Compound	Space group	Functional	Remark	Result	experimental value
CsNaPH	P3m1	DFT (PBEsol)	-	Hill shear modulus 9.67 GPa; Young's modulus (Voigt–Reuss–Hill average) 24.24 GPa; C11 37.54 GPa; C12 15.06 GPa	-
rhombohedral Sc$_{2}$AsPO$_{6}$	R3m	hybrid DFT (HSE06)	-	Hill shear modulus 30.16 GPa; Young's modulus (Voigt–Reuss–Hill average) 81.79 GPa; C11 188.5 GPa; C12 114.7 GPa; C13 61.03 GPa; C33 92.71 GPa	-
monoclinic La$_{6}$Pd$_{3}$PtGe$_{4}$	C2	PET-MAD-S 1.6 (machine-learned potential)	-	Hill shear modulus 23.32 GPa; Young's modulus (Voigt–Reuss–Hill average) 61.84 GPa; maximum zone-centre phonon frequency ω$_{max}$ of the modelled cell 203.9 cm-1; enthalpy of mixing ΔH$_{mix}$ from the Immm end members La$_{3}$Pd$_{2}$Ge$_{2}$ and La$_{3}$Pt$_{2}$Ge$_{2}$ 0.288 meV atom⁻¹; ν$_{VRH}$ 0.326; longitudinal sound velocity v$_{l}$ (polycrystalline) 3.433 km s⁻¹	-
Mn3Ru2CoAs3	Amm2	MACE-MPA-0 (machine-learned potential)	-	Hill shear modulus 49.16 GPa; Young's modulus (Voigt–Reuss–Hill average) 132.5 GPa; ν$_{VRH}$ 0.348; longitudinal sound velocity v$_{l}$ (polycrystalline) 5.021 km s⁻¹; isotropic aggregate V$_{S}$ 2.426 km s⁻¹; Debye temperature Θ$_{D}$ from the average sound velocity 333.9 K	-
wulfenite (PbMoO4)	I41/a	DFT (PBEsol)	-	Hill shear modulus 26.30 GPa; Young's modulus (Voigt–Reuss–Hill average) 70.62 GPa; C11 113.1 GPa; C12 69.94 GPa; C13 54.44 GPa; C33 96.37 GPa	shear modulus = 25 GPa (wulfenite, single crystal, 298 K, isotropic average), Young's modulus = 66 GPa, C11 = 109.2 GPa (experiment of Coquin 1971), C12 = 63.2 GPa (experiment of Gabrielyan 1975), C13 = 50.7 GPa (single crystal, 293 K), C33 = 92 GPa (ultrasound velocities)
monoclinic Pd$_{3}$NiSi$_{2}$Ge$_{2}$	Pm	PET-OMat-S (machine-learned potential)	-	Hill shear modulus 48.94 GPa; Young's modulus (Voigt–Reuss–Hill average) 131.0 GPa; maximum zone-centre phonon frequency ω$_{max}$ of the modelled cell 332.7 cm-1; enthalpy of mixing ΔH$_{mix}$ from the Pm end members Pd$_{3}$NiGe$_{4}$ and Pd$_{3}$NiSi$_{4}$ 14.21 meV atom⁻¹; ν$_{VRH}$ 0.339; longitudinal sound velocity v$_{l}$ (polycrystalline) 5.021 km s⁻¹	-
Fe2Co5PtNi4	P-1	EAM (force field)	-	Hill shear modulus 61.61 GPa; Young's modulus (Voigt–Reuss–Hill average) 165.4 GPa; maximum zone-centre phonon frequency ω$_{max}$ of the modelled cell 306.2 cm-1; enthalpy of mixing ΔH$_{mix}$ from the P$\bar{1}$ end members FePt$_{3}$Ni$_{2}$ and FeCo$_{3}$Ni$_{2}$ -19.26 meV atom⁻¹; ν$_{VRH}$ 0.343; longitudinal sound velocity v$_{l}$ (polycrystalline) 5.002 km s⁻¹	-
RhGa4Al	I4/mcm	PET-OMat-S (machine-learned potential)	-	Hill shear modulus 45.98 GPa; Young's modulus (Voigt–Reuss–Hill average) 117.7 GPa; C11 169.0 GPa; C12 27.25 GPa; C13 53.87 GPa; C33 204.1 GPa	-
orthorhombic Cs$_{2}$AgAs	Cmcm	PET-MAD-S 1.6 (machine-learned potential)	-	Hill shear modulus 9.32 GPa; Young's modulus (Voigt–Reuss–Hill average) 23.79 GPa; ν$_{VRH}$ 0.277; longitudinal sound velocity v$_{l}$ (polycrystalline) 2.445 km s⁻¹; isotropic aggregate V$_{S}$ 1.359 km s⁻¹; Debye temperature Θ$_{D}$ from the average sound velocity 135.3 K	-
monoclinic Tl$_{5}$In$_{3}$C$_{6}$	Pm	PET-MAD-S 1.6 (machine-learned potential)	-	Hill shear modulus 40.38 GPa; Young's modulus (Voigt–Reuss–Hill average) 104.0 GPa; maximum zone-centre phonon frequency ω$_{max}$ of the modelled cell 601.2 cm-1; ν$_{VRH}$ 0.288; longitudinal sound velocity v$_{l}$ (polycrystalline) 3.833 km s⁻¹; isotropic aggregate V$_{S}$ 2.092 km s⁻¹	-
monoclinic Sc$_{3}$In$_{2}$AlN$_{6}$	P2/m	MACE-MPA-0 (machine-learned potential)	-	Hill shear modulus 121.1 GPa; Young's modulus (Voigt–Reuss–Hill average) 300.4 GPa; ν$_{VRH}$ 0.240	-
tetragonal LaScAl$_{2}$	P4/mmm	PET-OMat-S (machine-learned potential)	-	Hill shear modulus 31.14 GPa; Young's modulus (Voigt–Reuss–Hill average) 79.88 GPa; C11 69.41 GPa; C12 57.08 GPa; C13 50.80 GPa; C33 99.06 GPa	-
tetragonal Sr$_{2}$Cu	I4/mmm	PET-OMAD-S (machine-learned potential)	-	Hill shear modulus 12.07 GPa; Young's modulus (Voigt–Reuss–Hill average) 30.29 GPa; C11 48.57 GPa; C12 8.95 GPa; C13 8.66 GPa; C33 37.26 GPa	-
orthorhombic Ag$_{2}$CdSiSe$_{2}$Te$_{2}$	Fmm2	DFT (PBEsol)	-	Hill shear modulus 14.80 GPa; Young's modulus (Voigt–Reuss–Hill average) 40.56 GPa; ν$_{VRH}$ 0.370; longitudinal sound velocity v$_{l}$ (polycrystalline) 3.527 km s⁻¹; isotropic aggregate V$_{S}$ 1.601 km s⁻¹; Debye temperature Θ$_{D}$ from the average sound velocity 177.7 K	-
tetragonal MnCo$_{3}$Al$_{2}$	P4/mmm	PET-OMat-S (machine-learned potential)	-	Hill shear modulus 99.01 GPa; Young's modulus (Voigt–Reuss–Hill average) 250.4 GPa; C11 262.8 GPa; C12 132.9 GPa; C13 137.3 GPa; C33 256.4 GPa	-
cubic ZrTaNi$_{4}$	F$\bar{4}$3m	EAM (force field)	-	Hill shear modulus 67.76 GPa; Young's modulus (Voigt–Reuss–Hill average) 177.7 GPa; C11 228.2 GPa; C12 121.7 GPa; C44 79.61 GPa; maximum zone-centre phonon frequency ω$_{max}$ of the modelled cell 397.2 cm-1	-
orthorhombic Sc$_{3}$GaO	Pmmm	SevenNet-l3i5 (machine-learned potential)	-	Hill shear modulus 30.80 GPa; Young's modulus (Voigt–Reuss–Hill average) 82.51 GPa; ν$_{VRH}$ 0.340; longitudinal sound velocity v$_{l}$ (polycrystalline) 5.427 km s⁻¹; isotropic aggregate V$_{S}$ 2.675 km s⁻¹; Debye temperature Θ$_{D}$ from the average sound velocity 347.6 K	-
Y2Ti2Ga2B	C2/m	MACE-MPA-0 (machine-learned potential)	-	Hill shear modulus 26.74 GPa; Young's modulus (Voigt–Reuss–Hill average) 69.34 GPa; maximum zone-centre phonon frequency ω$_{max}$ of the modelled cell 515.0 cm-1; ν$_{VRH}$ 0.297; longitudinal sound velocity v$_{l}$ (polycrystalline) 4.293 km s⁻¹; isotropic aggregate V$_{S}$ 2.309 km s⁻¹	-
trigonal AlBPSb	P3m1	PET-OMAD-S (machine-learned potential)	-	Hill shear modulus 49.53 GPa; Young's modulus (Voigt–Reuss–Hill average) 125.0 GPa; C11 161.3 GPa; C12 57.83 GPa; C13 32.48 GPa; C33 219.4 GPa	-
tetragonal Ti$_{3}$TaCo$_{8}$	P$\bar{4}$m2	PET-OMat-S (machine-learned potential)	-	Hill shear modulus 100.1 GPa; Young's modulus (Voigt–Reuss–Hill average) 254.6 GPa; C11 329.3 GPa; C12 97.09 GPa; C13 131.5 GPa; C33 295.9 GPa	-
orthorhombic YPdAs	Pnma	PET-OMAD-S (machine-learned potential)	-	Hill shear modulus 54.02 GPa; Young's modulus (Voigt–Reuss–Hill average) 139.3 GPa; ν$_{VRH}$ 0.289; longitudinal sound velocity v$_{l}$ (polycrystalline) 4.770 km s⁻¹; isotropic aggregate V$_{S}$ 2.596 km s⁻¹; Debye temperature Θ$_{D}$ from the average sound velocity 325.1 K	-
hexagonal Sr$_{6}$ZnBi$_{2}$	P$\bar{6}$2m	MACE-MPA-0 (machine-learned potential)	-	Hill shear modulus 14.66 GPa; Young's modulus (Voigt–Reuss–Hill average) 35.83 GPa; C11 41.20 GPa; C12 12.31 GPa; C13 13.10 GPa; C33 34.50 GPa	-
SrHOI	C2/m	DFT (PBEsol)	-	Hill shear modulus 8.41 GPa; Young's modulus (Voigt–Reuss–Hill average) 22.66 GPa; ν$_{VRH}$ 0.348	-
orthorhombic Cd$_{2}$Hg$_{3}$Te$_{5}$	Imm2	MACE-MPA-0 (machine-learned potential)	-	Hill shear modulus 13.40 GPa; Young's modulus (Voigt–Reuss–Hill average) 35.71 GPa; ν$_{VRH}$ 0.332; longitudinal sound velocity v$_{l}$ (polycrystalline) 2.845 km s⁻¹; isotropic aggregate V$_{S}$ 1.426 km s⁻¹; Debye temperature Θ$_{D}$ from the average sound velocity 143.0 K	-
monoclinic In$_{2}$Ga$_{3}$P$_{5}$	C2	DFT (PBEsol)	-	Hill shear modulus 43.16 GPa; Young's modulus (Voigt–Reuss–Hill average) 109.1 GPa; ν$_{VRH}$ 0.263; theoretical Vickers hardness (H$_{v}$, empirical model) 6.517 GPa	-
orthorhombic GdNi$_{4}$Ge	Cmmm	MACE-MPA-0 (machine-learned potential)	-	Hill shear modulus 66.13 GPa; Young's modulus (Voigt–Reuss–Hill average) 172.9 GPa; ν$_{VRH}$ 0.307; longitudinal sound velocity v$_{l}$ (polycrystalline) 5.134 km s⁻¹; isotropic aggregate V$_{S}$ 2.708 km s⁻¹; Debye temperature Θ$_{D}$ from the average sound velocity 371.7 K	-
rhombohedral Pd$_{3}$Ni$_{4}$	R3m	PET-OMat-S (machine-learned potential)	-	Hill shear modulus 68.59 GPa; Young's modulus (Voigt–Reuss–Hill average) 182.8 GPa; C11 290.8 GPa; C12 139.6 GPa; C13 116.8 GPa; C33 311.6 GPa	-
trigonal HfP$_{2}$O$_{6}$F$_{2}$	P$\bar{3}$m1	SevenNet-l3i5+D3(BJ) (machine-learned potential)	-	Hill shear modulus 28.47 GPa; Young's modulus (Voigt–Reuss–Hill average) 67.81 GPa; C11 158.7 GPa; C12 53.75 GPa; C13 14.39 GPa; C33 17.70 GPa	-
tetragonal Nb$_{8}$Au	I4/mmm	PET-MAD-S 1.6 (machine-learned potential)	-	Hill shear modulus 37.50 GPa; Young's modulus (Voigt–Reuss–Hill average) 103.3 GPa; C11 196.1 GPa; C12 112.8 GPa; C13 117.5 GPa; C33 182.7 GPa	-
trigonal CsNa$_{2}$Li$_{3}$Bi$_{2}$	P3m1	DFT (PBEsol)	-	Hill shear modulus 4.76 GPa; Young's modulus (Voigt–Reuss–Hill average) 12.88 GPa; C11 33.52 GPa; C12 14.04 GPa; C13 2.79 GPa; C33 28.22 GPa	-
P2Se3	P21/c	PET-OMat-S+D3(BJ) (machine-learned potential)	doubtful: it relaxed to a cell whose proportions differ from the given one's by over 8%	Hill shear modulus 15.00 GPa; Young's modulus (Voigt–Reuss–Hill average) 35.40 GPa; maximum zone-centre phonon frequency ω$_{max}$ of the modelled cell 382.0 cm-1; ν$_{VRH}$ 0.180	-
orthorhombic InGa$_{4}$P$_{4}$Sb	Imm2	PET-OMat-S+D3(BJ) (machine-learned potential)	-	Hill shear modulus 38.68 GPa; Young's modulus (Voigt–Reuss–Hill average) 97.63 GPa; ν$_{VRH}$ 0.262; theoretical Vickers hardness (H$_{v}$, empirical model) 5.841 GPa; longitudinal sound velocity v$_{l}$ (polycrystalline) 5.050 km s⁻¹; isotropic aggregate V$_{S}$ 2.868 km s⁻¹	-